Calculated properties

## NiPtF6 (space group R-3), -0.75% biaxial strain in the (10-10) plane
PBEsol+DMFT results
calculated bandgap energy: 2.9 eV

## BiMgBaF (space group P4/nmm, no. 129)
DD-r2SCANH results
calculated E_g^dir: 1.861 eV
measured: band gap 0.9 eV (LaOAgS-type (1111) tetragonal, powder, diffuse reflectance)

## InBiS3 (space group P21/m, no. 11), under biaxial strain of -0.8% in the (010) plane
DD-RSH-CAM results
calculated bandgap energy: 2.1 eV
measured: InBiS3 (Pnma): band gap 1.3 eV (film, 500 nm, optical absorption)

## SnSi3 (space group Pmmn, no. 59)
HSE06 results
remark: without LO-TO splitting
highest Γ-point phonon frequency: 506 cm-1

## C54 titanium disilicide (space group Fddd, no. 70), under biaxial strain of -1% in the (010) plane
r²SCAN results
EPC constant λ: 0.290
electron mean free path at 300 K: 12.75 nm

## La2YScO6 (space group P1)
SG4 results
enthalpy of mixing ΔH_mix from the R-3 end members Y3ScO6 and La3ScO6: 10.66 meV per atom

## CsRbYInO4 (space group P2/m)
PBEsol results
aggregate shear-wave velocity V_S: 2.722 km/s
Debye temperature from elastic constants: 353.4 K

## NdCsO2 (space group R-3m, no. 166), external pressure of 2 GPa
PBEsol results
magnetization M: 0.8 μ_B/atom

## gallium vanadate (space group Fd-3m, no. 227)
PET-MAD-S 1.6 (machine-learned potential) results
lowest ω_opt(Γ) (< 0 if imaginary): 122.4 cm-1

## TlCu2Bi (space group Pmmn)
HSEsol results
remark: without LO-TO splitting
highest Γ-point phonon frequency: 205 cm-1

## Al2GaInP4 (space group P-42m, no. 111)
LDA results
calculated E_g^dir: 1.473 eV

## NbAg3S4 (space group I-43m, no. 217)
PBEsol results
volume: 18 Å^3/atom

## Zn2Li2Na2SeS3 (space group Cm, no. 8)
PBEsol results
modulus of rigidity (Hill average): 23.70 GPa
Hill Young's modulus E_H: 59.67 GPa
max. Γ phonon freq. (computed cell): 459.3 cm-1
enthalpy of mixing ΔH_mix from the P3m1 end members NaLiZnSe2 and NaLiZnS2: 16.29 meV per atom
Hill-averaged Poisson ratio: 0.259
aggregate compressional wave velocity V_P: 4.713 km/s

## wolframite-type magnesium molybdate, under biaxial strain of -1.2% in the (001) plane
r²SCAN results
longest center-to-vertex distance in the O coordination polyhedron: 2.166 Å
lattice strain perpendicular to the (001) planes: 0.846 %

## Ag4Pb2S2Te3Se (space group P1), on the lattice of Ag4Sn2S2Te3Se
PBEsol results
remark: without LO-TO splitting
highest Γ-point phonon frequency: 263 cm-1

## HgZr2N (space group Cmcm, no. 63)
HSE06 results
formation energy from the elements: -1.1 eV/atom

## AgLaSi (space group I41md, no. 109), under biaxial strain of +1.2% in the (001) plane
PBEsol results
lowest ω_opt(Γ) (< 0 if imaginary): 75.18 cm-1

## CuRuNb2 (space group P4/mmm, no. 123)
HISS results
remark: without LO-TO splitting
highest Γ-point phonon frequency: 268 cm-1

## MgPbBaO2Br2 (space group Cm, no. 8)
SevenNet-l3i5 (machine-learned potential) results
volume: 25 Å^3/atom

## GeSi10C (space group P3m1, no. 156)
LDA results
lowest ω_opt(Γ) (< 0 if imaginary): 67.24 cm-1

## BiBa2SbO5 (space group P21, no. 4)
PBEsol results
volume: 18 Å^3/atom

## AlPtTi (space group P63/mmc, no. 194)
HSE06 results
density of states within about 0.2 eV of the Fermi energy: 0.484 states/eV per atom

## CuRhTe4 (space group P2/m, no. 10)
OFR2 results
calculated bandgap energy: 0.0 eV

## InRuZr2 (space group P4/mmm, no. 123)
r²SCAN results
density of states within about 0.2 eV of the Fermi energy: 0.750 states/eV per atom